Computed values

## In5GaP6 [C2]
MS0 results
theoretical bandgap energy: 1.24 eV

## wolframite-type NiMoO4, (001) surface, 7.3 Å thick
hybrid DFT (HSE06) results
remark: not the ground state
theoretical bandgap energy: 2.64 eV
observed: bulk NiMoO4 (P2/c): band gap 1.7 eV (polycrystal, 295 K, optical reflectance edge)

## Sc2CF2 [P-3m1], sheet, 4 layers
HSE12s results
theoretical bandgap energy: 1.90 eV

## LaIrAl, film, in (010) orientation,, around 8 Å in thickness, indices relative to the ordered structure's axes, outermost Al exchanged for In
MS0 results
theoretical bandgap energy: 0.00 eV

## InBiS2 [Cm]
RS-DDH results
theoretical bandgap energy: 0.96 eV

## HfFe2Ni3 [Imm2]
DFT (r2SCAN) results
theoretical bandgap energy: 0.00 eV

## Cs2OsO2Cl4 [I4/mmm], (100) surface, 14.4 Å thick
SG4 results
theoretical bandgap energy: 1.57 eV

## AlSb [Cm], (010) surface, 8.0 Å thick
DFT (PBEsol) results
theoretical bandgap energy: 0.00 eV
observed: bulk AlSb (phase not stated): band gap 1.6 eV (indirect, conduction minimum at X)

## BaMgAu, film, in (101) orientation,, around 12 Å in thickness, indices relative to the ordered structure's axes, outermost Au exchanged for Cu
hybrid DFT (HSE06) results
theoretical bandgap energy: 0.00 eV

## NbCo2Cu [Fm-3m], (110) surface, 10.2 Å film
r2SCAN-L results
theoretical bandgap energy: 0.00 eV

## CaNiIn2 [Cmcm], (001) surface, 11.3 Å thick
r2SCAN+rVV10 results
theoretical bandgap energy: 0.00 eV

## H3OBr [R3m]
HSEsol results
theoretical bandgap energy: 5.60 eV

## ordered PtS1.5Se0.5 [P2/m]
HSE06+D3 results
theoretical bandgap energy: 1.02 eV

## HfVSi [Fmmm]
DFT (r2SCAN) results
theoretical bandgap energy: 0.00 eV

## In2S3 [Cc]
hybrid DFT (HSE06) results
theoretical bandgap energy: 2.74 eV
observed: In2S3 (β, I41/amd): band gap 2.1 eV (indirect)

## NbMoS3Se [P1]
r2SCAN+rVV10 results
theoretical bandgap energy: 0.00 eV